cubic K3YF6 (Fm-3m, cubic)
functional: HSE06
theoretical band-gap energy: 7.9 eV

CaMgZnAs2 (P-3m1)
functional: r²SCAN
net spin moment: 0.0 μB per atom

cubic Cs2SbCl6 (Fm-3m, cubic), spin-unpolarized
functional: r2SCAN+rVV10
formation enthalpy: -1.7 eV atom⁻¹

tetragonal CeMg2Si2 (P4/mmm, tetragonal)
functional: r²SCAN
formation enthalpy: -0.5 eV atom⁻¹

hexagonal BaPbTeO6 (P6322, hexagonal)
functional: r²SCAN
volumetric mass density: 6.30 g/cc
E_compound − E_competing phases: -30 meV atom⁻¹
cohesive energy of the solid: 4.34 eV atom⁻¹

monoclinic PtRhF8 (C2, monoclinic)
functional: r²SCAN
theoretical minimum direct band gap: 0.46 eV

hexagonal CuTaS2 (P63mc, hexagonal)
functional: r²SCAN
bulk modulus B: 135 GPa

KTaB2O6 (Pmn21)
functional: HSE06
theoretical band-gap energy: 5.3 eV

monoclinic LaSbO3 (P21/c, monoclinic)
functional: r²SCAN
volume: 17 Å3/atom

ilmenite-type MgMnO3
functional: r²SCAN
volumetric mass density: 4.39 g/cc
E_compound − E_competing phases: -6 meV atom⁻¹
cohesive energy of the solid: 5.15 eV atom⁻¹

tetragonal PaCo2Si2 (I4/mmm, tetragonal)
functional: r²SCAN
volumetric mass density: 9.28 g/cc
E_compound − E_competing phases: -89 meV atom⁻¹
cohesive energy of the solid: 5.74 eV atom⁻¹
Fermi-level density of states: 0.49 per eV per atom

hexagonal BaTe (P63/mmc, hexagonal)
functional: PBE
volume: 44 Å3/atom
experimental value: BaTe (Fm-3m): volume 42.62 Å³/atom (diffraction)